The (001) surface of orthorhombic Li2HOI in Pnma, No. 62 (6.5-Å-thick slab) was studied in PBE+D4, where its theoretical minimum vertical band gap equals 4.061 eV.
The (010) surface of monoclinic Sc3AlN4 in C2/m, No. 12 (4.6-Å-thick slab) was studied in HSE03, where its theoretical minimum vertical band gap equals 1.125 eV.
The (100) surface of tetragonal HfSiSe in P4/nmm, No. 129 (3.6-Å-thick slab) was studied in HSE06, where its theoretical minimum vertical band gap equals 0.505 eV.
Within HSE06@PBE, a two-dimensional (2D) nanosheet of monoclinic As2Se3 in C2/m, No. 12 (2L) is found to have a theoretical minimum vertical band gap of 1.262 eV. Measurements on bulk As2Se3 (phase not stated) find a smallest direct gap of 2.2 eV (single crystal, optical absorption and photoconduction).
Within HSE06, the (001) surface of rocksalt PbS in Fm-3m, No. 225 (8.8-Å-thick slab) is found to have a theoretical minimum vertical band gap of 1.437 eV. Measurements on bulk PbS (rocksalt, Fm-3m) find a smallest direct gap of 0.41 eV (300 K, direct).
Within HSE06@PBE, the (11-20) surface of rhombohedral Al2PAs in R3m, No. 160 (9.9-Å-thick slab) is found to have a theoretical minimum vertical band gap of 1.959 eV.
hexagonal SiC in P-6m2, No. 187 was studied in PBE0@PBE, where its theoretical minimum vertical band gap equals 3.320 eV. When SiC (3C, F-43m) is measured, the smallest direct gap is 6.0 eV (298 K).
A two-dimensional (2D) nanosheet of orthorhombic GeS in Pnma, No. 62 (1L) was studied in rev-vdW-DF2, where its theoretical minimum vertical band gap equals 1.628 eV. When bulk GeS (Pnma) is measured, the smallest direct gap is 1.6 eV (single crystal, room-temperature absorption).